DFT results

compound & symmetry & system & expt. & method & result \\
\hline
Ga$_{2}$AlN$_{3}$ & P6$_{3}$mc & +3.38% shear strain between [0001] and [11-20] & - & PBEsol & hole mass (harmonic mean over directions) 0.546 m_e; energy relative to the unstrained cell 3.780 meV/atom; shear stress 3.230 GPa \\
CoFeB2 & Amm2 & - & - & SevenNet-l3i5 (machine-learned potential) & shear modulus (Hill average) 95.04 GPa; Young's modulus (Hill average) 256.0 GPa; Poisson's ratio (Hill average) 0.347; longitudinal speed of sound in a polycrystal 7.502 km/s; transverse speed of sound in a polycrystal 3.635 km/s; elastic Debye temperature 611.4 K \\
InBTeF$_{4}$ & F$\bar{4}$3m & - & - & PET-MAD-S 1.6 (machine-learned potential) & lowest optical phonon at the zone centre (negative if imaginary) 36.84 cm⁻¹ \\
zinc-blende CdSe & F-43m & at 8 GPa & CdSe (sphalerite, F-43m) at ambient pressure: band gap = 1.7 eV (300 K, direct) & HSE06 & theoretical band gap 1.53 eV \\
HfZrS3Se & P3m1 & +2% uniaxial strain along [0001], other dimensions held & - & MACE-MPA-0+D3(BJ) (machine-learned potential) & energy relative to the unstrained cell 1.093 meV/atom; uniaxial stress, positive in tension 0.719 GPa \\
ZrSSe & - & free-standing 2D crystal, +3% biaxial strain in its plane & - & r2SCAN & mean distance to the nearest neighbour 2.637 Å; height between the outermost atoms 2.889 Å; shortest distance from Zr to its first shell of neighbours 2.593 Å; longest distance from Zr to its first shell of neighbours 2.725 Å \\
PtPdSe$_{4}$ & P2$_{1}$/c & - & - & rev-vdW-DF2 & lattice constant a 5.787 Å; lattice constant b 5.924 Å; lattice constant c 7.803 Å; density 7.666 g/cm³; mean distance to the nearest neighbour 2.448 Å; β of the conventional cell 90.57 ° \\
MgNiPCl & I-4m2 & - & - & r2SCAN+rVV10 & density of states within about 0.2 eV of the Fermi level 0.776 states/eV per atom \\
zinc-blende GaSb & F-43m & - & shear modulus = 34.2 GPa (isotropic average of measured elastic constants), Young's modulus = 88 GPa (zincblende, isotropic polycrystal average), C11 = 88.39 GPa (298 K, ultrasonic wave velocities), C12 = 41.43 GPa (zinc blende), C44 = 43.16 GPa (298 K, ultrasonic wave velocities), Poisson's ratio = 0.248 (isotropic average of measured elastic constants) & PBEsol & shear modulus (Hill average) 30.79 GPa; Young's modulus (Hill average) 77.10 GPa; elastic constant C11 81.11 GPa; elastic constant C12 37.22 GPa; elastic constant C44 38.62 GPa; Poisson's ratio (Hill average) 0.252 \\
Mg$_{2}$ZnO$_{3}$ & C2/m & -3% biaxial strain in the (001) plane, other dimensions held & - & SevenNet-0 (machine-learned potential) & energy relative to the unstrained cell 21.35 meV/atom; mean in-plane stress, positive in tension -12.66 GPa \\
MnSe & Cmcm & - & - & PBEsol & largest spin moment on one atom 3.931 μB \\
Zr$_{2}$TaCo$_{3}$ & Cm & - & - & PBEsol & mean distance from the Zr site to its first shell of neighbours 2.865 Å \\